Calculated properties

PET-OMat-S (machine-learned potential) predicts that triclinic Mg2 S2 Se1 Te1 Zn2 (space group P1, triclinic) (biaxially strained by -2% in the (001) plane) has an energy relative to the unstrained cell of 5.007 meV/atom and a mean in-plane stress, positive in tension of -1.565 GPa.

PBEsol predicts that alpha-zirconium monosilicide has a volume of 17.3 Å³/atom. As measured, ZrSi (Pnma) has a volume of 17.41 Å³/atom (diffraction).